rhombohedral HfPbO3 (R-3)
functional: hybrid DFT (HSE06)
remark: doubtful: it relaxed to a cell whose proportions differ from the given one's by over 8%
computed band gap: 4.2 eV
observed: HfPbO3 (perovskite, Pbam): band gap = 3.4 eV (optical measurement)

TiMoSSe3 (P3m1), +1.6% biaxial strain in the (0001) plane, other dimensions held
functional: vdW-DF-cx
computed band gap: 0.0 eV

hexagonal Sc2S (P63/mmc)
functional: rMS-RPBEl
computed band gap: 0.0 eV

tetragonal Zn2AgZr3 (P4mm)
functional: PBEsol+SOC
computed band gap: 0.0 eV

TiAl2 (Cmmm), -3% biaxial strain in the (100) plane
functional: HSE03
computed band gap: 0.0 eV

tetragonal CoV5 (P4/mmm)
functional: hybrid DFT (HSE06)
computed band gap: 0.0 eV

triclinic As2SnSe5 (P1)
functional: HSE06+D3(BJ)
computed band gap: 1.6 eV

hexagonal Zr3C2Si (P63/mmc)
functional: DFT-PBEsol
computed band gap: 0.0 eV

trigonal Al2Mg2S2Se3 (P-3m1), -1.5% uniaxial strain along [1-100]
functional: HSE06+D3
computed band gap: 2.2 eV

monoclinic Sn2Pd2Ba (C2/m), +1.6% uniaxial strain along [100]
functional: DFT (r2SCAN)
computed band gap: 0.0 eV

orthorhombic Al3Ir3Zr2HfMg3 (Imm2)
functional: DFT-PBEsol
computed band gap: 1.0 eV

monoclinic AgCu2Ni9 (C2/m)
functional: HSEsol
computed band gap: 0.0 eV

cubic CdCaNaAs (F-43m)
functional: hybrid DFT (HSE06)
remark: doubtful: the k-points may have missed a band edge, or a crossing of bands
computed band gap: 0.2 eV

Hf2SnPtS8 (P3m1)
functional: DFT (r2SCAN)
computed band gap: 1.0 eV

trigonal Nb2Ta3TiC3 (P3m1)
functional: OFR2
computed band gap: 0.0 eV

rhombohedral PbBrI (R-3m), -2% biaxial strain in the (0001) plane
functional: HSE06+D3
computed band gap: 2.8 eV

tetragonal ordered Sn0.75Ge0.25O2 (P-4m2), at 2.5 GPa
functional: hybrid DFT (HSE06)
computed band gap: 3.0 eV

AlSiSe (R-3m), on the lattice of AlSiS
functional: rVV10
computed band gap: 0.9 eV

tetragonal RuVMo4 (P4/mmm)
functional: hybrid DFT (HSE06)
computed band gap: 0.0 eV

tetragonal Cu2LuLaO2Se2 (P4mm), -1% biaxial strain in the (100) plane
functional: r2SCANh
computed band gap: 2.2 eV

monoclinic ordered Ta0.25Nb0.75P (Cm)
functional: hybrid DFT (HSE06)
computed band gap: 0.0 eV

trigonal Ag3RbTeSe (P3m1)
functional: hybrid DFT (HSE06)
computed band gap: 2.5 eV

Ti4Fe (I4/m)
functional: r2SCAN+rVV10
computed band gap: 0.0 eV

TaIrSi (F-43m), -2.25% biaxial strain in the (001) plane
functional: DD-r2SCANH
computed band gap: 1.1 eV